Computed values

CdPTe3 (space group C2/m, No. 12) (biaxially strained by +3.6% in the (001) plane) was studied in PBE+D3(BJ), where its volume equals 31.3 Å³/atom.
Sc2MnFeSi2 (space group P-4m2, No. 115) (using the La2MnFeSi2 cell parameters) was studied in revTPSS, where its density of states within about 0.2 eV of the Fermi level equals 1.009 states/eV per atom.
Within SCAN, SnSi3C2Ge2 (space group Amm2, No. 38) is found to have a density of states within about 0.2 eV of the Fermi level of 0.205 states/eV per atom.
Within rev-vdW-DF2, Sc2Ge2Te5 (space group P-3m1, No. 164) ((0001) in-plane biaxial strain of +2.4%, no out-of-plane cell relaxation) is found to have a calculated band gap of 0.82 eV.
DyZnPO (space group R-3m, No. 166) was studied in PBEsol, where its volume equals 16.1 Å³/atom.
CuTlO2 (space group R-3m, No. 166) was studied in PBEsol, where its density of states within about 0.2 eV of the Fermi level equals 0.573 states/eV per atom and its mean Fermi velocity equals 2.509 10⁵ m/s.
Within PBE+D3(BJ), Ga2TeSe (space group R3m) is found to have an energy of formation of -0.41 eV/atom.
Within r2SCAN, Hf2ZrTiSi4 (space group Pm, No. 6) is found to have a density of states within about 0.2 eV of the Fermi level of 0.246 states/eV per atom.
wurtzite GaN (space group P63mc) was studied in PBEsol, where its volume equals 11.5 Å³/atom. Experimentally, GaN (P63mc) has a volume of 11.52 Å³/atom (diffraction).
InGa4P2Bi3 (space group R3m, No. 160) was studied in PET-MAD-S 1.6 (machine-learned potential), where its elastic constant C44 equals 26.62 GPa.
W2MoSnS8 (space group P-6m2, No. 187) was studied in r2SCAN+rVV10 (remark: doubtful: it includes the strain energy of another functional's geometry), where its energy of formation equals -0.73 eV/atom.
GeSi5N8 (space group I-4) (+3% biaxial strain in the (110) plane, other dimensions held) was studied in PET-OMAD-S+D3(BJ) (machine-learned potential), where its energy relative to the unstrained cell equals 31.33 meV/atom and its mean in-plane stress, positive in tension equals 16.12 GPa.
Cs2LiAlH6 (space group Fm-3m) was studied in GW (G₀W₀@PBE), where its calculated smallest direct gap equals 4.597 eV.
Within WC, Be (space group P63/mmc, No. 194) (biaxially strained by +0.8% in the (0001) plane) is found to have a density of states within about 0.2 eV of the Fermi level of 0.061 states/eV per atom.
zinc-blende InP (uniaxial strain ∥ [111]: -1%) was studied in GFN1-xTB (tight binding), where its lowest optical phonon at the zone centre (negative if imaginary) equals 334.4 cm⁻¹.
Within LDA, LaBiFe2O6 (space group R3, No. 146) ((0001) in-plane biaxial strain of +2%, no out-of-plane cell relaxation) is found to have a calculated band gap of 0.96 eV. Measurements on unstrained LaBiFe2O6 (orthorhombic perovskite, Pnma) find a band gap of 2.17 eV (ceramic, UV-Vis-NIR diffuse reflectance).